Within DFT-PBE, DyLaCr10 [Immm] is found to have an energy of formation of 0.37 eV per atom.
Within DFT-PBEsol, Ti<sub>2</sub>W<sub>5</sub> [Fmmm, no. 69] (uniaxial strain ε = -1% along [100]) is found to have a longest distance from W to its first shell of neighbours of 2.735 Å and a mean transverse strain of 0.292 %.
Within DFT-PBE, HfTi<sub>2</sub> [C2/m, no. 12] (uniaxial strain ε = -1.2% along [001]) is found to have a density of states within about 0.2 eV of the Fermi level of 1.111 states/eV per atom, an energy relative to the unstrained cell of 1.150 meV/atom and a uniaxial stress, positive in tension of -1.385 GPa.
Within revPBE, Ba3TaTi2O9 [P4/mmm] (remark: doubtful) is found to have a density of states within about 0.4 eV of the Fermi level of 0.195 states/eV per atom.
Within DFT-PBEsol, HfTiC [R3m, no. 160] (+1.5% equibiaxial strain in (10-10)) is found to have a density of states within about 0.2 eV of the Fermi level of 0.601 states/eV per atom, a mean Fermi velocity of 3.132 10⁵ m/s, an energy relative to the unstrained cell of 5.166 meV/atom and a mean in-plane stress, positive in tension of 4.180 GPa.
Within MACE-MPA-0 (machine-learned potential), KLaZrO<sub>4</sub> [P4/nmm, no. 129] is found to have a bulk modulus of 88 GPa.
TiO2(B) [C2/m] was studied in optB88-vdW, where its calculated band gap equals 2.73 eV. Measurements on it find a band gap of 3.0 eV (TiO2 (B), n-type).
NbTaCSi [R3m, no. 160] (at 5 gigapascals) was studied in PET-OMat-S (machine-learned potential), where its volume equals 13.9 Å³ per atom.
orthorhombic perovskite lanthanum manganite (-0.8% equibiaxial strain in (001)) was studied in DFT-PBEsol, where its density of states within about 0.4 eV of the Fermi level equals 0.236 states/eV per atom, its spin polarisation near the Fermi level equals -5.39 %, its largest spin moment on one atom equals 3.054 μB, its energy relative to the unstrained cell equals 1.022 meV/atom and its mean in-plane stress, positive in tension equals -1.481 GPa. As measured, unstrained LaMnO3 (Pnma) has an ordered moment of 3.7 μB (for Mn).
Within DFT-r2SCAN, Cu3GaN [Pm-3m] (at 7.5 GPa) is found to have a volume of 11.6 Å³ per atom.
SiGe<sub>7</sub> [P-43m, no. 215] was studied in GFN1-xTB (tight binding), where its volume equals 24.0 Å³ per atom.
SnSi<sub>4</sub>Ge<sub>5</sub> [Imm2, no. 44] (+3% shear, axes [001] and [100]) was studied in DFT-PBE (remark: doubtful: the gap is so narrow that the bands may be crossed or inverted), where its calculated band gap equals 0.09 eV.
Ta<sub>2</sub>NbSi<sub>6</sub> [C222, no. 21] (+1.6% equibiaxial strain in (001)) was studied in DFT-PBE, where its lattice constant a equals 4.884 Å, its lattice constant b equals 8.463 Å, its lattice constant c equals 6.565 Å, its density equals 7.629 g/cm³, its mean distance to the nearest neighbour equals 2.585 Å and its shortest distance from Nb to its first shell of neighbours equals 2.618 Å.
Within PBE+D3(BJ), MgCdZnO<sub>3</sub> [P3m1, no. 156] (under biaxial strain of +2% in the (11-20) plane, other dimensions fixed) is found to have a mean electron mass of 0.19 electron masses.
Within DFT-PBE, GeSi<sub>5</sub>N<sub>8</sub> [Pm, no. 6] (uniaxial strain ε = +1.5% along [010]) is found to have a lattice constant a of 7.696 Å, a lattice constant b of 2.999 Å, a lattice constant c of 7.719 Å, a density of 3.490 g/cm³, a mean distance to the nearest neighbour of 1.751 Å and a shortest distance from N to its first shell of neighbours of 1.726 Å.
Within DFT-PBE, Pb<sub>4</sub>Zr<sub>2</sub>Sb<sub>2</sub>O<sub>13</sub> [Imm2, no. 44] (at 6 gigapascals) is found to have a calculated smallest direct gap of 2.173 eV.
Within DFT-PBEsol, Sn<sub>3</sub>Ge<sub>5</sub> [P3m1, no. 156] (uniaxial strain ε = +1.5% along [11-20]) is found to have a mean transverse strain of -0.439 %.
Within MACE-MPA-0 (machine-learned potential), wurtzite boron phosphide is found to have a volume of 11.8 Å³ per atom. In the lab, BP (F-43m) shows a volume of 11.68 Å³/atom (diffraction).
Within DFT-PBE, Fe<sub>3</sub>Co<sub>4</sub>Ni<sub>2</sub>Ge<sub>3</sub> [P-3m1, no. 164] is found to have a volume of 11.8 Å³ per atom.
SiWO5 [I4mm] was studied in HSE06@PBE, where its calculated smallest direct gap equals 3.554 eV.
Within DFT-PBEsol, WMo<sub>7</sub>Ir<sub>5</sub>Pt<sub>3</sub> [Pm, no. 6] is found to have an energy of formation of -0.37 eV per atom.
Within MACE-MPA-0 (machine-learned potential), MgCd<sub>2</sub>ZnO<sub>4</sub> [P3m1, no. 156] (-1% equibiaxial strain in (11-20)) is found to have an energy relative to the unstrained cell of 1.313 meV/atom and a mean in-plane stress, positive in tension of -1.424 GPa.
W2Mo2S3Te5 [Pm] was studied in rev-vdW-DF2, where its volume equals 22.5 Å³ per atom.
Within PBE+U, EuScCu12As7 [P-6] is found to have a net moment of 0.33 μB per atom.